Computed values

Q: What does GW (G0W0@PBEsol) give for tetragonal lanthanum oxytelluride (I4/mmm, no. 139)?
A: The calculated bandgap is 3.1 eV.

Q: What does PBE give for orthorhombic Nb2MnSi6 (C222, no. 21) (+1% equibiaxial strain in (001))?
A: The calculated bandgap is 0.0 eV.

Q: What does MS2 give for tetragonal TiNbCN (P4/mmm, no. 123)?
A: The N(E) within ~0.2 eV of E_F is 0.378 states/eV per atom and the average v_F is 7.275 10⁵ m/s.

Q: What does PBEsol+SOC give for tetragonal ThBiSe (P4/nmm, no. 129)?
A: The N(E) within ~0.2 eV of E_F is 0.525 states/eV per atom.

Task: estimate the GFN1-xTB (tight binding) result for monoclinic SnGe13 (Cm, no. 8) (-3% (010) biaxial strain, out-of-plane dimension fixed).
Answer: calculated bandgap 0.0 eV

Task: estimate the PBE result for monoclinic NbTi3O8 (C2/m, no. 12) (remark: doubtful).
Answer: N(E) within ~0.4 eV of E_F 0.357 states/eV per atom

Task: estimate the LDA (VWN) result for orthorhombic TaNbW2 (Pmmm, no. 47).
Answer: N(E) within ~0.2 eV of E_F 0.720 states/eV per atom and average v_F 6.423 10⁵ m/s

Task: estimate the PBEsol result for SiAl2 (P-3m1).
Answer: ΔE_f 0.1 eV atom⁻¹

Q: What does PBE+D3(BJ) give for hexagonal InB5N6 (P-6m2, no. 187) (remark: doubtful)?
A: The N(E) within ~0.4 eV of E_F is 0.100 states/eV per atom.

Q: What does PBE give for monoclinic WGeSiO6 (P2, no. 3) (-2% equibiaxial strain in (001))?
A: The strain energy per atom is 5.902 meV per atom and the mean biaxial stress (tension positive) is -2.686 GPa.

Q: What does GW (G0W0@PBE) give for cubic perovskite caesium germanium iodide?
A: The calculated bandgap is 0.8 eV.
Experimentally, CsGeI3 (R3m) has a band gap of 1.6 eV.

Task: estimate the PBEsol result for orthorhombic CSi7 (Amm2, no. 38).
Answer: N(E) within ~0.2 eV of E_F 0.109 states/eV per atom

Q: What does PBE+D3(BJ) give for tetragonal PbZnTe2 (P-4m2, no. 115) (remark: doubtful: the cell is unstable against strain in DFT)?
A: The elastic tensor component C11 is 49.66 GPa, the elastic tensor component C12 is 24.72 GPa, the elastic tensor component C13 is 38.82 GPa, the elastic tensor component C33 is 66.51 GPa and the elastic tensor component C44 is -25.81 GPa.

Task: estimate the PET-OMat-S+D3(BJ) (machine-learned potential) result for orthorhombic iron diboride (Pnma, no. 62) (+1% equibiaxial strain in (010)) (remark: without LO-TO splitting).
Answer: highest optical phonon frequency at Γ 959 1/cm

Q: What does PBE+D3(BJ) give for trigonal Sn3SSe5 (P3m1, no. 156)?
A: The electron effective mass m* is 0.28 m0.

Q: What does PBE give for tetragonal Pb2ZrNbO6 (P4/mmm, no. 123) (uniaxial [110] strain of +3%)?
A: The N(E) within ~0.2 eV of E_F is 0.337 states/eV per atom.

Q: What does r2SCAN give for tetragonal hafnium germanate (P-4m2, no. 115)?
A: The cell volume per atom is 10 Å³ per atom.
Experimentally, HfGeO4 (I41/a) has a volume of 10.34 Å³/atom (diffraction).

Task: estimate the PBE result for orthorhombic AuHgSn8 (C222, no. 21) (uniaxial [100] strain of -0.8%).
Answer: longest Hg bond length in the first coordination shell 3.092 Å

Task: estimate the PET-OMat-S (machine-learned potential) result for hexagonal germanium carbide (P-6m2, no. 187).
Answer: ΔE_f 1.6 eV atom⁻¹

Task: estimate the PBE result for trigonal Te (P3121) (-1% biaxial strain in the (0001) plane) (remark: without LO-TO splitting).
Answer: highest optical phonon frequency at Γ 128 1/cm
As measured, unstrained Te (P3221) has a highest zone-centre phonon of 142 cm⁻¹ (Raman).

Task: estimate the PBEsol result for orthorhombic PtAgCuAl (Pmmm, no. 47).
Answer: compression modulus 171 GPa

Q: What does RPBE give for L12 La3In?
A: The cell volume per atom is 34 Å³ per atom.
Experiment gives it a volume of 32.88 Å³/atom (diffraction).

Task: estimate the PBE result for monoclinic Ru2GeSi (P2_1, no. 4) (uniaxial [010] strain of -0.75%).
Answer: unit-cell parameter a 4.820 Å, cell length b 4.780 Å, c 4.839 Å, mass per unit volume 9.023 g/cm^3, ⟨d_NN⟩ 2.426 Å and shortest bond length from Ru to its first coordination sphere 2.409 Å

Q: What does PET-OMat-S (machine-learned potential) give for MnVO3 (R-3) (at 3 GPa)?
A: The cell volume per atom is 11 Å³ per atom.

Task: estimate the PBEsol result for orthorhombic FeRhPtAl (Pmmm, no. 47) (+3% uniaxial deformation along [010], cell otherwise fixed).
Answer: magnetic moment 1.0 μ_B/atom

Q: What does PBEsol give for orthorhombic YSc2InN4 (Cmme, no. 67) (remark: doubtful)?
A: The hole conductivity effective mass (directional harmonic mean) is 0.326 m0.

Task: estimate the PBE result for hexagonal Ta2NbN3 (P-62m, no. 189).
Answer: N(E) within ~0.4 eV of E_F 0.077 states/eV per atom

Q: What does PBEsol give for hexagonal InGaO3 (P6_3/mmc, no. 194) (+2% equibiaxial strain in (0001))?
A: The electron effective mass m* is 0.18 m0.

Task: estimate the r2SCAN result for ZrPd (Pm-3m) (on the lattice of TiPd).
Answer: ⟨d_NN⟩ 2.736 Å and mean bond length between the Zr site and its 8 nearest neighbours 2.736 Å

Q: What does r2SCAN give for orthorhombic TiSn3O8 (Immm, no. 71)?
A: The cell volume per atom is 12 Å³ per atom.

Task: estimate the r2SCAN result for monoclinic BaMgOSe (Pm, no. 6).
Answer: electron effective mass m* 0.45 m0

Task: estimate the GFN1-xTB (tight binding) result for rhombohedral In7PAs5Sb (R3m, no. 160).
Answer: cell volume per atom 29 Å³ per atom